First-principles data

Task: estimate the r²SCAN result for the (0001) surface plane of Ba6Pd2Ag (P-31m, trigonal) (top layer Ag, then 3 Ba and, on the other side, top layer 3 Ba, then 2 Pd).
Answer: mean specific surface energy 0.35 J m⁻² and mean tensile surface stress τ (in-plane average) 0.0 N/m

Task: estimate the r²SCAN result for the (010) surface plane of La3NbO7 (Pnma, orthorhombic) (top layer La, then 2 O).
Answer: outward relaxation of surface La atoms relative to the slab center -0.30 Å

Q: What does r2SCAN+rVV10 with HSE06 band edges give for P-site C (CP) in K3Na2SnP3 (Cmce, orthorhombic) (site 8f at 0 0.2 0.41, in the growth that favours it most)?
A: The formation energy in the +3 charge state with the Fermi level at the valence band maximum is 2.87 eV, the formation energy in the +2 charge state with the Fermi level at the valence band maximum is 2.51 eV, the formation energy in the +1 charge state with the Fermi level at the valence band maximum is 2.54 eV, the formation energy in the 0 charge state with the Fermi level at the valence band maximum is 3.03 eV and the formation energy in the -1 charge state with the Fermi level at the valence band maximum is 4.25 eV.

Task: estimate the HSE result for a disordered solid solution of SnS1−xSex (x = 0.25) (Pnma, orthorhombic).
Answer: calculated bandgap energy 1.16 eV
Measurements on SnS0.75Se0.25 (alloy, orthorhombic, Pnma) find a smallest direct gap of 1.2 eV (film, UV-Vis transmission).

Task: estimate the HSE result for H at an interstitial site (H(i)) in ZnSnSbAs (Cc, monoclinic).
Answer: (+/0) level relative to the valence band maximum 0.51 eV and (+/0) level's depth below the conduction band minimum 0.00 eV

Task: estimate the HSE result for CrSAt (Pmmn, orthorhombic).
Answer: calculated Eg (monolayer) 1.08 eV

Task: estimate the r²SCAN result for a disordered solid solution of CdxMg1−xSiAs2 (x = 0.5) (I-42d, tetragonal).
Answer: mean nearest-neighbour Cd–As distance 2.65 Å and mean nearest-neighbour Mg–As distance 2.62 Å

Q: What does r2SCAN+rVV10 give for the (110) surface plane of vacancy-ordered double perovskite Rb2PdI6 (top layer 2 I, then Rb2PdI2)?
A: The outward relaxation of surface I atoms relative to the slab center is -0.04 Å.

Q: What does r²SCAN give for the (01-12) surface plane of Hf2Ru3Sb2 (R3m, rhombohedral) (top layer 2 Sb, then 2 Ru, from the bulk band edges)?
A: The conduction band minimum below the vacuum level is 3.82 eV.

Task: estimate the r2SCAN+rVV10 result for a hole trapped by its own lattice distortion in K6Na3GaSb4 (P63/mmc, hexagonal).
Answer: polaron self-trapping energy 0.09 eV, height of the level above the top of the valence band 0.54 eV and energy cost of the lattice distortion 0.45 eV

Q: What does HSE give for Ba-site K (KBa) in BaCu6Ge2S8 (Pbcm, orthorhombic)?
A: The (0/-) level relative to the valence band maximum is 0.09 eV and the (0/-) level's depth below the conduction band minimum is 2.00 eV.

Task: estimate the r2SCAN+rVV10 with HSE06 band edges result for Se-site F (FSe) in cristobalite-like GeSe2 (I-42d, tetragonal).
Answer: (0/-) level relative to the valence band maximum 1.21 eV and (0/-) level's depth below the conduction band minimum 1.17 eV